Computed values

BiZrSb (space group Pnma, #62) / DFT (r2SCAN) / atomic volume 25.5 Å^3/atom
ScVRe (space group Imma), no spin / DFT (r2SCAN) / volumetric mass density 9.34 g/cm3 / cohesion energy 5.63 eV atom⁻¹ / total DOS at the Fermi energy 1.37 per eV per atom
NiK2As2 (space group Cmcm, #63) / DFT (r2SCAN) / largest site-resolved magnetic moment 0.14 μ_B / J_s 0.04 T / spin polarization ratio at the Fermi energy (absolute value) 49 % / energy of the lowest non-ferromagnetic order relative to the ferromagnetic state 7.1 meV per magnetic atom
Sn2BF7 (space group P2_1/m, #11) / the learned potential PET-MAD, at its own relaxed structure and not DFT's / mean atomic volume of the MLFF-optimized structure 15.09 Å^3/atom / ML-potential energy of formation for structures optimised with the same potential -2.709 eV atom⁻¹ / ML-potential decomposition energy (negative if stable, all structures relaxed with the same potential) -10 meV per atom [measured: Sn2BF7 (P21/c): volume = 16.80 Å³/atom (diffraction)]
PdF2 (space group Immm, #71) / DFT (r2SCAN) / volumetric mass density 5.44 g/cm3 / E_hull (compound itself excluded from the hull) 80 meV per atom / cohesion energy 3.29 eV atom⁻¹ [measured: PdF2 (phase not stated): cohesive energy = 3.46 eV per atom (heats of formation); PdF2 (tetragonal, P42/mnm): density = 5.8 g/cm³]
Bi4Ni3Hf3 (space group I-43d, #220) / DFT (r2SCAN) / formation energy -0.24 eV atom⁻¹
Heusler MnNi2Ge (space group Fm-3m, #225) / r²SCAN+rVV10 / calculated E_gap 0.00 eV
BeOs2V4Si (space group Pm, #6) / DFT (r2SCAN) / formation energy -0.45 eV atom⁻¹
SrIBr (space group P-62m, #189) / r²SCAN+rVV10 / atomic volume 33.0 Å^3/atom
SnCu4BaSe4 (space group Amm2, #38) / hybrid DFT (HSE06) / calculated smallest direct gap 1.32 eV / volumetric mass density 6.08 g/cm3 / E_hull (compound itself excluded from the hull) 49 meV per atom
Ga3Al (space group Cm) / DFT (r2SCAN) / atomic volume 19.3 Å^3/atom
Ni2TlKCl6 (space group Fm-3m, #225) / r²SCAN+rVV10 / volumetric mass density 4.38 g/cm3 / E_hull (compound itself excluded from the hull) 33 meV per atom / cohesion energy 3.46 eV atom⁻¹